Simulation summary

- tin telluride (SnTe) [Pnma]: r2SCAN meta-GGA ρ 6.187 g/cm³, average distance from each atom to its closest neighbor 2.972 Å, cell parameter a 9.021 Å, cell length b 4.420 Å, length of lattice vector c 6.632 Å, average Sn-site bond length (8 nearest neighbors) 3.449 Å [measured: SnTe (β, cubic, Fm-3m): density 6.445 g/cm³]
- intermetallic ZrRuNiIn [F$\bar{4}$3m]: MACE-MPA-0 (machine-learned potential) G$_{VRH}$ 39.07 GPa, VRH Young's modulus 107.7 GPa, C11 169.2 GPa, C12 136.6 GPa, C44 69.17 GPa, Poisson's ratio ν$_{H}$ in the Hill approximation 0.378
- Ga$_{2}$AlP$_{2}$As [I$\bar{4}$m2], -0.75% biaxial strain in the (001) plane: DFT-LDA E$_{strain}$ 1.009 meV/atom, average of the two in-plane principal stresses (tension taken as positive) -1.014 GPa
- ruthenium palladium arsenide (RuPdAs) [P4/nmm]: DFT (PBEsol) ρλ product along [001] 12.61 10⁻¹⁶ Ω m²
- barium sulfide (BaS$_{2}$) [Immm]: MACE-MPA-0+D3(BJ) (machine-learned potential) (remark: without LO-TO splitting) highest phonon wavenumber at q = 0 (without LO–TO splitting) 451 1/cm [measured: BaS2 (C2/c): highest zone-centre phonon 474 cm⁻¹ (nanostructure, Raman)]
- ordered HgSe$_{0.5}$Te$_{0.5}$ [R3m], +4.5% biaxial strain in the (11-20) plane, other dimensions held: Stillinger-Weber (force field) (remark: without LO-TO splitting) highest phonon wavenumber at q = 0 (without LO–TO splitting) 190 1/cm
- intermetallic WPtCd [P4/nmm], -1.5% biaxial strain in the (001) plane: r2SCAN meta-GGA cell parameter a 2.758 Å, length of lattice vector c 13.09 Å, ρ 16.39 g/cm³, average distance from each atom to its closest neighbor 2.738 Å, shortest bond length from Cd to its first coordination sphere 2.758 Å, maximum distance from Cd to its first-shell neighbors 3.280 Å
- cadmium mercury zinc sulfide (CdHgZn$_{4}$S$_{6}$) [P3m1]: PET-OMat-S (machine-learned potential) ΔH$_{f}$ -0.64 eV per atom
- Ti3NiCu8 [P-3m1]: HSEsol theoretical VBM–CBM gap 0.00 eV
- intermetallic TiTaCu$_{2}$ [P2/m]: PET-MAD-S 1.6 (machine-learned potential) atomic volume 14.5 Å³/atom
- NiSi2 [P4/mmm]: HSE06 hybrid DFT theoretical VBM–CBM gap 0.00 eV
- body-centered tetragonal In, +3% biaxial strain in the (100) plane: r2SCAN meta-GGA (remark: doubtful) E$_{strain}$ 10.20 meV/atom
- VNICl$_{3}$ [P$\bar{1}$]: HSE06+D3(BJ) min. optical phonon freq. at Γ (imag. as negative) 48.80 1/cm
- Sc4InAl [P-6m2]: DFT (PBEsol) min. optical phonon freq. at Γ (imag. as negative) 77.33 1/cm
- lithium titanium rhodium silicide (LiTiRhSi) [F$\bar{4}$3m]: DD-RSH-CAM theoretical minimum direct band gap 2.191 eV
- intermetallic RhPtAl$_{2}$ [Pmmm]: r2SCAN meta-GGA electronic density of states near the Fermi level (within about 0.2 eV) 0.264 states/eV per atom, Fermi velocity averaged over the Fermi surface 8.194 10⁵ m/s, polarization-averaged intraband plasma energy 6.686 eV, ⟨ρλ⟩ (orientational average) 11.04 10⁻¹⁶ Ω m²
- Sn$_{2}$HfSiO$_{8}$ [Cmmm]: PET-MAD-S 1.6+D3(BJ) (machine-learned potential) (remark: without LO-TO splitting) highest phonon wavenumber at q = 0 (without LO–TO splitting) 829 1/cm
- gallium aluminum arsenide (Ga$_{2}$AlAs$_{3}$) [C222]: GFN1-xTB (tight binding) G$_{VRH}$ 28.46 GPa, VRH Young's modulus 73.57 GPa, Poisson's ratio ν$_{H}$ in the Hill approximation 0.292, theoretical Vickers hardness (H$_{v}$, empirical model) 4.298 GPa, longitudinal sound speed in the polycrystalline material 4.560 km s⁻¹, S-wave velocity of the polycrystalline material 2.470 km s⁻¹
- cesium rubidium lithium iodide (CsRbLi$_{4}$I$_{6}$) [C2/m]: DD-RSH-CAM theoretical VBM–CBM gap 5.92 eV
- Rb$_{2}$AsCl$_{5}$ [I4mm], on the lattice of Rb2AsBr5: HISS theoretical VBM–CBM gap 4.69 eV
- ordered Mg$_{0.75}$Cd$_{0.25}$O [P$\bar{6}$m2]: AM05 atomic volume 12.6 Å³/atom
- gallium aluminum nitride (Ga$_{2}$AlN$_{3}$) [I$\bar{4}$m2], -1.5% biaxial strain in the (110) plane: DD-RSH-CAM theoretical VBM–CBM gap 4.39 eV [measured: Ga2AlN3 (alloy, P63mc): band gap 4.09 eV (film, photoluminescence peak)]
- ordered Sn$_{0.2}$Si$_{0.4}$Ge$_{0.4}$ [Cm]: r2SCAN meta-GGA cell parameter a 13.49 Å, cell length b 4.060 Å, length of lattice vector c 9.955 Å, ρ 4.472 g/cm³, average distance from each atom to its closest neighbor 2.438 Å, conventional unit-cell parameter β 119.3 degrees
- ordered Cs$_{0.25}$Li$_{0.75}$Br [Pm$\bar{3}$m]: AM05 (remark: doubtful: the cell and its end members may not have kept one structure) ΔH$_{mix}$ relative to LiBr (Fm$\bar{3}$m) and CsBr (Fm$\bar{3}$m) 277.8 meV/atom
- iron nitride (FeN$_{4}$) [P$\bar{1}$], -3% biaxial strain in the (001) plane, other dimensions held: DFT-LDA magnetic moment per atom 0.02 Bohr magnetons per atom
- lithium antimonide (Li$_{3}$Sb) [Fm$\bar{3}$m], +3.6% shear strain between [110] and [001]: HSE06 hybrid DFT theoretical VBM–CBM gap 1.09 eV [measured: unstrained Li3Sb (β, Fm-3m): band gap 1.25 eV]
- ordered Sc$_{0.75}$Ga$_{0.25}$N [Cmmm]: N12-SX theoretical minimum direct band gap 1.570 eV
- Au$_{5}$SiP [P4/mmm]: DFT (PBEsol) min. optical phonon freq. at Γ (imag. as negative) 32.42 1/cm
- SrHgSn [P63mc], -2% uniaxial strain along [0001]: BEEF-vdW electronic density of states near the Fermi level (within about 0.2 eV) 0.189 states/eV per atom, E$_{strain}$ 1.206 meV/atom, uniaxial stress σ (positive in tension) -0.610 GPa
- barium gallium oxide (BaGa$_{2}$O$_{4}$) [I4$_{1}$/a]: r2SCAN meta-GGA hole conductivity effective mass (directional harmonic mean) 1.051 m_0
- thallium rubidium bismuth sulfide (TlRbBi$_{2}$S$_{4}$) [C2]: TASK theoretical VBM–CBM gap 2.35 eV
- Tl2CuSbS4 [I-42m]: MS-B86bl atomic volume 28.9 Å³/atom